{"compound": "RbVF3", "space_group": "Pm-3m", "experimental value": "volume = 14.63 Å³/atom (diffraction)", "method": "MS-PBEl", "volume [Å³/atom]": 15.3}
{"compound": "NbMnRuIr", "space_group": "F-43m", "method": "HSE06", "magnetic moment [μB/atom]": 1.24}
{"compound": "In3AlAs3Sb", "space_group": "Pmm2", "system": "at 0.5 GPa", "method": "HSE06", "calculated smallest direct gap [eV]": 0.560}
{"compound": "Pd2CuSn4", "space_group": "R-3m", "system": "+1.6% biaxial strain in the (10-10) plane", "method": "r2SCAN", "lattice constant a [Å]": 4.260, "lattice constant c [Å]": 27.65, "density [g/cm³]": 8.465, "mean distance to the nearest neighbour [Å]": 2.687, "shortest distance from Cu to its first shell of neighbours [Å]": 2.629, "longest distance from Cu to its first shell of neighbours [Å]": 2.788}
{"compound": "Si5C3", "space_group": "I-42m, no. 121", "system": "+1.5% uniaxial strain along [001]", "method": "LDA", "calculated smallest direct gap [eV]": 0.304}
{"compound": "NbGeAs", "space_group": "P4/nmm, no. 129", "method": "MACE-MPA-0 (machine-learned potential)", "volume [Å³/atom]": 17.3}
{"compound": "K3Rb3TeS2Se3", "space_group": "R3, no. 146", "system": "-1.5% uniaxial strain along [1-100]", "method": "PBEsol", "calculated smallest direct gap [eV]": 0.997}
{"compound": "Ba2ScTaO6", "space_group": "I4/mmm", "system": "on the lattice of Ba2YTaO6", "experimental value": "unstrained Ba2ScTaO6 (Fm-3m): band gap = 4.66 eV (powder, diffuse reflectance)", "method": "PBEsol", "calculated smallest direct gap [eV]": 2.942}
{"compound": "In2Ga4N4SbP", "space_group": "Cm, no. 8", "method": "HSE06", "formation energy [eV/atom]": -0.08}
{"compound": "NbCu3Se3Te", "space_group": "R3m, no. 160", "method": "PBEsol", "bulk modulus [GPa]": 40}
{"compound": "Mo3Nb2", "space_group": "C2/m, no. 12", "method": "PET-OMat-S (machine-learned potential)", "bulk modulus [GPa]": 220}
{"compound": "Pt2Mg2Ca", "space_group": "I4/mmm, no. 139", "method": "HSE06", "volume [Å³/atom]": 20.7}
{"compound": "In4AsP2Te", "space_group": "Cmmm, no. 65", "method": "r2SCAN+SOC", "volume [Å³/atom]": 23.5}
{"compound": "lanthanum phosphate", "space_group": "I41/a, no. 88", "experimental value": "LaPO4 (P21/c): volume = 12.66 Å³/atom (diffraction)", "method": "r2SCAN+D3(BJ)-ATM", "volume [Å³/atom]": 12.3}
{"compound": "TiSn2Se4Te2", "space_group": "C2/m, no. 12", "system": "at 3 GPa", "method": "r2SCAN+D3(BJ)", "remark": "without LO-TO splitting", "highest zone-center phonon [cm-1]": 265}
{"compound": "PdTiZr", "space_group": "P4/nmm, no. 129", "system": "+1.6% biaxial strain in the (001) plane", "method": "HSE06", "volume [Å³/atom]": 18.1}
{"compound": "GaGd3O", "space_group": "Pm-3m, no. 221", "system": "-2.4% uniaxial strain along [001]", "method": "HSE06", "remark": "not the ground state", "volume [Å³/atom]": 21.7}
{"compound": "MoW3S4O4", "space_group": "Pm, no. 6", "system": "-3% uniaxial strain along [100], other dimensions held", "method": "r2SCAN+D3(BJ)", "remark": "without LO-TO splitting", "highest zone-center phonon [cm-1]": 665}
{"compound": "CaBa4Te5", "space_group": "I4/mmm, no. 139", "system": "+2.4% biaxial strain in the (110) plane", "method": "PBEsol", "volume [Å³/atom]": 41.6}
{"compound": "TiZrSi2", "space_group": "P21/m, no. 11", "method": "r2SCAN", "density of states within about 0.2 eV of the Fermi level [states/eV per atom]": 0.271}
{"compound": "In3GaP3As", "space_group": "Amm2", "system": "+3% biaxial strain in the (001) plane, other dimensions held", "method": "SevenNet-0 (machine-learned potential)", "remark": "without LO-TO splitting", "highest zone-center phonon [cm-1]": 296}
{"compound": "AlCu", "space_group": "Pnma, no. 62", "system": "on the lattice of AuAl", "method": "PBEsol", "lowest optical phonon at the zone centre (negative if imaginary) [cm⁻¹]": 47.08}
{"compound": "Al2GaInN4", "space_group": "P-42m, no. 111", "system": "+0.8% biaxial strain in the (110) plane", "method": "PBEsol", "remark": "without LO-TO splitting", "highest zone-center phonon [cm-1]": 659}
{"compound": "MgMoN2", "space_group": "P63/mmc", "system": "-3% biaxial strain in the (10-10) plane", "method": "rSCAN", "energy relative to the unstrained cell [meV/atom]": 35.21, "mean in-plane stress, positive in tension [GPa]": -20.50}
{"compound": "iron palladium", "space_group": "Fddd, no. 70", "experimental value": "FePd (alloy, Fm-3m): saturation moment per atom = 1.685 μB (magnetic induction)", "method": "HSE06", "remark": "doubtful: this method may have relaxed the cell to another structure than the given one", "magnetic moment [μB/atom]": 1.83}
{"compound": "Hg2Zn3S2Te3", "space_group": "R3m", "method": "HSE06", "remark": "doubtful: the gap is so narrow that the bands may be inverted", "electron effective mass [m_e]": 0.07}
{"compound": "Ti2PtPdCu2Al2", "space_group": "P-4m2", "method": "HSE06", "remark": "doubtful: it includes the strain energy of another functional's geometry", "formation energy [eV/atom]": -0.73}
{"compound": "Be2NaRbP2", "space_group": "P4mm, no. 99", "method": "PBEsol", "bulk modulus [GPa]": 28}
{"compound": "Rh2MoW", "space_group": "Pmm2, no. 25", "method": "HSE06", "calculated band gap [eV]": 0.00}
{"compound": "Sn2AgYS4", "space_group": "P2/m, no. 10", "system": "-2% uniaxial strain along [001]", "method": "LDA", "energy relative to the unstrained cell [meV/atom]": 1.953, "uniaxial stress, positive in tension [GPa]": -1.413}
{"compound": "SnZr2", "space_group": "I4/mmm, no. 139", "method": "r2SCAN", "remark": "without LO-TO splitting", "highest zone-center phonon [cm-1]": 204}
{"compound": "wurtzite cadmium selenide", "system": "+1% biaxial strain in the (10-10) plane", "method": "PET-OMat-S (machine-learned potential)", "energy relative to the unstrained cell [meV/atom]": 1.258, "mean in-plane stress, positive in tension [GPa]": 0.665}